[DFT-PBEsol] Ti6Ga2As in P-62m: phonon-limited resistivity at 300 K = 49.7 μΩ cm
[DFT (r2SCAN)] NbO in Pm-3m, at 2.5 GPa: phonon-limited resistivity at 300 K = 17.6 μΩ cm; vs observed: NbO (Pm-3m) at ambient pressure: resistivity 21 μΩ cm (295 K)
[DFT (r2SCAN)] Pd₅ZnSe in P4/mmm: phonon-limited resistivity at 300 K = 29.1 μΩ cm
[DFT (r2SCAN)] ZrIrGa5 in P4/mmm: phonon-limited resistivity at 300 K = 29.8 μΩ cm
[DFT (r2SCAN)] AgLaSn in P4/nmm (remark: doubtful): phonon-limited resistivity at 300 K = 66.0 μΩ cm
[DFT-PBEsol] PtRuCuAl₃ in Pmm2: phonon-limited resistivity at 300 K = 21.0 μΩ cm
[DFT-PBEsol] Nb₄InC₂O in P6̄m2: phonon-limited resistivity at 300 K = 36.3 μΩ cm
[DFT (r2SCAN)] LaPd₂Au in R3̄m: phonon-limited resistivity at 300 K = 19.4 μΩ cm
[DFT-PBEsol] Mo2SnP in Pmn21, on the lattice of Mo2AsP: phonon-limited resistivity at 300 K = 66.0 μΩ cm
[DFT-PBEsol] lanthanum digermanide in R3̄m: phonon-limited resistivity at 300 K = 34.5 μΩ cm; vs observed: LaGe2 (phase not stated): resistivity 87 μΩ cm (298 K)
[DFT (r2SCAN)] V₂MoCu in Fm3̄m: phonon-limited resistivity at 300 K = 54.1 μΩ cm
[DFT (r2SCAN)] Hf₂CSb in P6₃/mmc: phonon-limited resistivity at 300 K = 23.1 μΩ cm
[DFT-PBEsol] ScRuGa in Cmcm (remark: doubtful): phonon-limited resistivity at 300 K = 58.9 μΩ cm
[DFT-PBEsol] Ta2NbWC2 in P3m1: phonon-limited resistivity at 300 K = 16.9 μΩ cm
[DFT-PBEsol] SrSnN in P4/nmm: phonon-limited resistivity at 300 K = 16.0 μΩ cm
[DFT (r2SCAN)] VW₂C₂N in Amm2 (remark: doubtful): phonon-limited resistivity at 300 K = 19.5 μΩ cm